wurtzite BP (P63mc) by r²SCAN → calculated smallest direct gap 2.898 eV; vs measured: BP (F-43m): smallest direct gap = 4.25 eV (film, photo- and electroreflectance)
monoclinic ZrTa₇C₈ (P2/m, no. 10) by WC → density of states within about 0.4 eV of the Fermi level 0.317 states/eV per atom
VGe3 (Pm-3n) by PW91 → density of states within about 0.2 eV of the Fermi level 0.571 states/eV per atom, largest spin moment on one atom 1.532 μB
monoclinic ordered PbS₀.₂₅Te₀.₇₅ (Pm, no. 6) by B3PW91 → calculated smallest direct gap 1.243 eV
orthorhombic Mn₂CoNi (Pmmm, no. 47), +2.4% biaxial strain parallel to (010), zero out-of-plane strain by GGA-PBE → mean distance to the nearest neighbour 2.526 Å, shortest distance from Co to its first shell of neighbours 2.517 Å, longest distance from Co to its first shell of neighbours 2.575 Å
orthorhombic AgIn (Imma, no. 74) by vdW-DF-C09 → volume 20.5 Å³/atom
Hg2SeTe (P3m1) by GGA-PBE (remark: without LO-TO splitting) → top optical phonon 148 cm-1
TiNiSi (F-43m) by GGA-PBE → mean electron mass 0.90 m_e
monoclinic ordered Zr₀.₂₅Hf₀.₇₅Si (Pc, no. 7) by GGA-PBEsol → volume 16.8 Å³/atom
BaSrPbZrO6 (F-43m) by GGA-PBE (remark: doubtful) → hole mass (harmonic mean over directions) 1.279 m_e
tetragonal Y₂AgGa (P4/mmm, no. 123), at 3 GPa by PET-OMat-S (machine-learned potential) (remark: without LO-TO splitting) → top optical phonon 159 cm-1
hexagonal GaB₅N₆ (P6̄2m, no. 189) by SCAN → calculated band gap 4.36 eV
rhombohedral Fe₂Co₄InAl (R3̄m, no. 166), (0001) plane strained biaxially by +1.2% by GGA-PBEsol → volume 12.1 Å³/atom
tetragonal HfNb₄N₅ (I4/mmm, no. 139), at 3 GPa by GGA-PBE → density of states within about 0.2 eV of the Fermi level 0.373 states/eV per atom
BiSb3Se3Te3 (R3m), at 1.5 GPa by HSE03 (remark: doubtful: the gap is so narrow that the bands may be crossed or inverted) → calculated smallest direct gap 0.106 eV
LuGa3O6 (R3) by r²SCAN → calculated band gap 3.60 eV
orthorhombic ScNbH₂ (Pmmm, no. 47) by GGA-PBEsol (remark: without LO-TO splitting) → top optical phonon 1452 cm-1
ordered WS₁.₅Se₀.₅, 2D slab, +0.5% uniaxial strain along the shortest lattice vector by PBE0@PBE → calculated smallest direct gap 3.072 eV
NiO (R-3m), +2.4% uniaxial strain along [0001], other dimensions held by revPBE (remark: doubtful: the k-points may have missed a band edge, or a crossing of bands) → mean electron mass 0.99 m_e
trigonal MgCd₂Zn₃O₆ (P3m1, no. 156), (0001) plane strained biaxially by +2% by GGA-PBE → calculated band gap 0.31 eV
orthorhombic Ga₃As₂Sb (Imm2, no. 44), in the unit cell of In₃As₂Sb by GGA-PBEsol → mean distance to the nearest neighbour 2.654 Å, mean distance from the Ga site to its 4 nearest neighbours 2.701 Å
hexagonal TiRuP (P6̄2m, no. 189), at 2 GPa by SevenNet-l3i5 (machine-learned potential) → volume 13.8 Å³/atom
monoclinic Ti₅C₂N₃ (C2/m, no. 12), (001) plane strained biaxially by +1% by GFN1-xTB (tight binding) → energy relative to the unstrained cell 2.748 meV/atom, mean in-plane stress, positive in tension 4.329 GPa
tetragonal NdIrGe₃ (I4mm, no. 107) by GGA-PBEsol → net moment 0.66 μB/atom